DFT results

1. ZnInAsTe (space group Pmn21): r2SCAN+rVV10 formation energy from the elements -0.44 eV atom⁻¹
2. RuIr3 (space group I4/mmm), (112) surface: r2SCAN H2O adsorption energy ΔE_ads in the molecular state from r2SCAN -0.67 eV
3. NiCu4Al5 (space group C2/m): r2SCAN incompressibility 134 GPa
4. SrMg2Cd9 (space group I41/amd): PBEsol net spin moment 0.00 μ_B/atom
5. InO(OH) (space group Pmn21): r2SCAN ε_STH − ε_VBM 1.68 eV, self-trapping energy for holes 0.57 eV
6. hexagonal dysprosium oxide: r2SCAN ρ 9.19 g/cc, formation energy ΔEcp relative to the most competing phases 46 meV/atom [measured: Dy2O3 (Ia-3): density 8.16 g/cm³]
7. Ra3Nb4O13 (100) (space group C2/c): G0W0@r2SCAN, with the vacuum from r2SCAN E_vac − E_CBM (G0W0, most stable face) 1.11 eV, IP (G0W0, most stable surface) 7.41 eV
8. Li2FeGaO4 (space group Pc): r2SCAN mean atomic volume 10.9 Å^3/atom
9. ordered Cd0.75Zn0.25Se (331) (space group P-43m): r2SCAN+rVV10 surface energy σ 0.61 J m⁻²
10. Sr4Bi2O (space group I4mm), chlorine interstitial defect: the study of a defect (r2SCAN+rVV10, against HSE06's band edges) defect formation enthalpy at mid-gap EF under the growth conditions most favourable to the defect 1.59 eV, ΔEf of the interstitial (EF at mid-gap, μ of the pure element) -1.93 eV
11. MgNi2O4 (space group I41/amd): r2SCAN+U+rVV10 mean atomic volume 9.9 Å^3/atom
12. Pd4ZnIn3 (space group P4/mmm): r2SCAN rigidity modulus 34 GPa, Young's modulus of elasticity 95 GPa
13. Ba2NiUO6 (space group Fm-3m), manganese interstitial defect: r2SCAN+U ΔV_rel(Mn_i) 29.4 Å3, ΔM_tot of the cell on adding one Mn atom 5 μB
14. tungsten dichloride dioxide (WO2Cl2) (space group Pmc21): HSE06 computed smallest direct gap 3.32 eV [measured: WO2Cl2 (Cc): band gap 2.8 eV (UV-vis diffuse reflectance)]
15. Ca8Fe5Al3O20 (space group P1): r2SCAN+U (on a learned potential's structures, which DFT didn't relax again where its forces were small, with any size correction from that potential's own relaxations) (remark: here with no correction for the supercell's size) migration energy for vacancy-mediated O diffusion along the most favorable pathway 0.74 eV
16. CNS2F5 (space group P-1): HSE06 computed smallest direct gap 4.52 eV
17. Hf2Mn3Ir (space group R-3m): r2SCAN (remark: the magnetic order is undecided) net spin moment 0.00 μ_B/atom
18. Hf3MnN (130) (space group Cmcm): r2SCAN H2O adsorption energy ΔE_ads in the molecular state from r2SCAN -0.86 eV
19. ordered Mg0.5Zn0.5Se0.5S0.5 (11-20) (space group P3m1): r2SCAN H2 adsorption energy ΔE_ads in the molecular state from r2SCAN -0.14 eV
20. Ni6O7 (space group R-3): r2SCAN mean atomic volume 9.4 Å^3/atom
21. ZnBeTe2 (space group P-4m2): HSE06 computed energy band gap 2.54 eV
22. Ti4SnC3 (space group P63/mmc): r2SCAN+rVV10 incompressibility 190 GPa
23. Ta4Fe2N (space group Fd-3m), neutral nitrogen vacancy: r2SCAN vacancy-induced change in total magnetic moment -0.04 μB
24. Ca2LaN (space group P4/nmm): r2SCAN+rVV10 (remark: the magnetic order is undecided) maximum on-site magnetic moment 0.08 μB, μ0M 0.05 T, Fermi-level spin polarization magnitude 11 %